Simulation summary

formula; space group; case; observed; functional; remark; volume [A^3/atom]
WC-type molybdenum phosphide; -; -1.6% biaxial strain in the (0001) plane; unstrained MoP (P-6m2): volume = 14.35 Å³/atom (diffraction); PBE; -; 14
Sn5STe4; I4/mmm, no. 139; -0.75% uniaxial strain along [001]; -; PBE; -; 31
ZrMo3Fe3Si6; Cmm2; at 5 GPa; -; PBE; not the ground state; 14
V2ZrHfSi4; Pm, no. 6; -; -; PET-OMat-S (machine-learned potential); -; 15
MoWO6; P21, no. 4; -2% biaxial strain in the (001) plane; -; PBEsol; -; 14
auricupride (Cu3Au); -; -; volume = 13.08 Å³/atom (diffraction); PBE; -; 14
Pb4S3Se; Cmmm, no. 65; -3% biaxial strain in the (001) plane; -; LDA; -; 24
AuCa2As; Fm-3m, no. 225; -3% biaxial strain in the (110) plane; -; PBEsol; -; 22
CrN; I4/mmm; -; CrN (Fm-3m): volume = 8.92 Å³/atom (diffraction); PBE; -; 9
MoCaBa2O6; I4/m, no. 87; -; MoCaBa2O6 (Fm-3m): volume = 14.71 Å³/atom (diffraction); vdW-DF-C09; -; 15
Ni3Co2Si10; R-3m, no. 166; +1% uniaxial strain along [0001]; -; PBEsol; -; 13
VCrNaO4; Pnma, no. 62; -; -; PBE+U; -; 11
cadmium metal (Cd); P6/mmm, no. 191; -; Cd (P63/mmc): volume = 21.59 Å³/atom (diffraction); LDA; -; 20
CuCoNb; Imma, no. 74; +0.8% biaxial strain in the (001) plane; -; PBEsol; -; 13
Sb3GaAs4; P3m1, no. 156; at 1 GPa; -; PBEsol; -; 28
LiAgH2O2; Pm, no. 6; at 8 GPa; -; PET-OMat-S (machine-learned potential); -; 9
O3-nickel dioxide; -; started as C2/m; -; LDA; -; 9
CuBiSeO; P4/nmm, no. 129; -1% biaxial strain in the (110) plane; -; PBEsol; -; 17
h-BN; P63/mmc; -2% uniaxial strain along [1-100]; unstrained BN (P63/mmc): volume = 9.04 Å³/atom (diffraction); vdW-DF-C09; -; 8
GaIn2YN4; I4/mmm, no. 139; -; -; PBEsol; -; 12
Be3ZnSe4; R3m; -; -; MACE-MPA-0+D3(BJ) (machine-learned potential); -; 18
ZnCdMg2O4; P4/mmm, no. 123; -; -; PBEsol; -; 11
Zr8CN7; C2/m, no. 12; +1.2% uniaxial strain along [100]; -; PBE; -; 12
NbTaP2; R-3m, no. 166; -; -; PET-OMAD-S (machine-learned potential); -; 16
Sn3SiO8; C2/m, no. 12; -; -; rigid-ion Morse (force field); -; 11
γ-germanium monotelluride; Pnma, no. 62; -; GeTe (Fm-3m): volume = 26.81 Å³/atom (diffraction); CHGNet 0.3.0 (machine-learned potential); -; 27
CaCs2H2Cl2; P4/mmm, no. 123; -; -; PBE+D3(BJ); -; 30
Zn3CdO4; Cm, no. 8; -; -; PBE; -; 13
Bi3Au; P4/mmm, no. 123; at 4 GPa; -; SevenNet-0 (machine-learned potential); -; 30
SrBa3Si8; Cmmm, no. 65; -1.6% biaxial strain in the (001) plane; -; PBEsol; -; 24
hcp yttrium; -; +2.4% biaxial strain in the (0001) plane; unstrained Y (P63/mmc): volume = 33.79 Å³/atom (diffraction); r2SCAN; -; 35
TaSSe; P63mc, no. 186; -; -; PBE+D3(BJ); -; 20